First-principles data

With PET-OMat-S (machine-learned potential), we obtain for rhombohedral VTaC₂ (R3̄m, No. 166) an average volume per atom of 10.2 Å3/atom. With PET-OMat-S+D3(BJ) (machine-learned potential), we obtain for orthorhombic Zn₂CdS₃ (Imm2, No. 44) ((100)-plane biaxial strain: +1%) an average volume per atom of 21.4 Å3/atom. With MACE-MPA-0 (machine-learned potential), we obtain for monoclinic ordered Sc₀.₈₇₅Al₀.₁₂₅N (C2/m, No. 12) (uniaxial strain ε = +0.5% along [010]) an average volume per atom of 11.2 Å3/atom. With PBE+D3(BJ), we obtain for trigonal S (P3₁21, No. 152) (at 1.5 GPa) an average volume per atom of 21.1 Å3/atom. As measured, S (Fddd) at ambient pressure has a volume of 25.52 Å³/atom (diffraction). With r²SCAN+rVV10, we obtain for rock-salt TiN (Fm-3m) (+0.75% biaxial strain in the (001) plane) an average volume per atom of 9.5 Å3/atom. Measurements on unstrained TiN (Fm-3m) find a volume of 9.51 Å³/atom (diffraction). Calculations on tetragonal GeSc₂Se₂Te₂ (I4̄m2, No. 119) with AM05 yield an average volume per atom of 25.7 Å3/atom. Calculations on Ti2NbVO8 (Cm) with GGA-PBEsol yield an average volume per atom of 12.2 Å3/atom. With GGA-PBEsol, we obtain for hexagonal TiC (P6₃mc, No. 186) an average volume per atom of 11.0 Å3/atom. When TiC (Fm-3m) is measured, the volume is 10.13 Å³/atom (diffraction). With GGA-PBE, we obtain for rhombohedral TaLi₇O₆ (R3, No. 146) an average volume per atom of 9.4 Å3/atom. Calculations on rhombohedral CoPtSi₄ (R3̄m, No. 166) (at 10 GPa) with PET-OMAD-S (machine-learned potential) yield an average volume per atom of 13.3 Å3/atom. Calculations on monoclinic AlGa₂LuO₆ (Cm, No. 8) ((001)-plane biaxial strain: -1.5%) with PBE+D3(BJ) yield an average volume per atom of 11.5 Å3/atom. With r²SCAN, we obtain for hexagonal ordered Ge₁.₅Si₀.₅C (P6₃/mmc, No. 194) an average volume per atom of 12.8 Å3/atom. With rVV10, we obtain for VFeP2S6 (C2) an average volume per atom of 19.5 Å3/atom. Calculations on Cs4P3Cl3 (Cm) with LDA yield an average volume per atom of 34.6 Å3/atom. Calculations on tetragonal TiHfPbCaO₆ (I4̄, No. 82) ((110)-plane biaxial strain: -2%) with PET-MAD-S 1.6+D3(BJ) (machine-learned potential) yield an average volume per atom of 12.1 Å3/atom. With GGA-PBEsol, we obtain for 2H delafossite GaCuO₂ ((0001)-plane biaxial strain: +3%) an average volume per atom of 11.5 Å3/atom. In experiments on unstrained GaCuO2 (R-3m), the volume is 11.32 Å³/atom (diffraction). With GGA-PBEsol, we obtain for orthorhombic Ti₂SrBaO₆ (Amm2, No. 38) an average volume per atom of 12.2 Å3/atom. With MACE-MPA-0 (machine-learned potential), we obtain for Al3InP4 (Amm2) (Imm2 order) an average volume per atom of 22.1 Å3/atom. With r²SCAN, we obtain for trigonal Mg₃CdS₃Te (P3m1, No. 156) an average volume per atom of 25.8 Å3/atom. Calculations on rhombohedral MoCo (R3̄m, No. 166) with EAM (force field) (remark: not the ground state) yield an average volume per atom of 14.0 Å3/atom. Calculations on TiO₂(B) (C2/m, No. 12) (uniaxial strain ε = -3% along [010]) with r²SCAN yield an average volume per atom of 11.8 Å3/atom. In the lab, unstrained TiO2 (P42/mnm) shows a volume of 10.41 Å³/atom (diffraction). With LDA, we obtain for fcc In an average volume per atom of 24.5 Å3/atom. Measurements on In (I4/mmm) find a volume of 26.14 Å³/atom (diffraction). With PET-OMAD-S (machine-learned potential), we obtain for orthorhombic WNbO₄ (Cmmm, No. 65) (uniaxial strain ε = +2.25% along [001]) an average volume per atom of 11.4 Å3/atom. With MACE-MPA-0 (machine-learned potential), we obtain for tetragonal TiSiO₄ (I4₁md, No. 109) an average volume per atom of 9.3 Å3/atom. Calculations on hexagonal WSi2 (P6222) with r²SCAN yield an average volume per atom of 13.3 Å3/atom. Experiment gives WSi2 (I4/mmm) a volume of 13.48 Å³/atom (diffraction). Calculations on B2 AlNi (at 8 GPa) with r²SCAN yield an average volume per atom of 11.2 Å3/atom. As measured, AlNi (Pm-3m) at ambient pressure has a volume of 11.96 Å³/atom (diffraction). Calculations on cubic W₃Ta (Pm3̄n, No. 223) ((110)-plane biaxial strain: +2%) with LDA yield an average volume per atom of 16.4 Å3/atom. Calculations on orthorhombic Bi₂Se₃ (Immm, No. 71) with GFN1-xTB (tight binding) yield an average volume per atom of 24.9 Å3/atom. When Bi2Se3 (R-3m) is measured, the volume is 28.38 Å³/atom (diffraction). Calculations on trigonal GeSnC (P3m1, No. 156) with PET-OMAD-S (machine-learned potential) yield an average volume per atom of 17.9 Å3/atom. Calculations on rhombohedral VTiC₂ (R3̄m, No. 166) ((112̄0)-plane biaxial strain: -1%) with GGA-PBE yield an average volume per atom of 9.4 Å3/atom. Calculations on tetragonal Ni₂PtFe₃ (P4/mmm, No. 123) with LAK yield an average volume per atom of 12.8 Å3/atom. Calculations on tetragonal SnHfO₄ (I4̄, No. 82) with GGA-PBE yield an average volume per atom of 29.7 Å3/atom.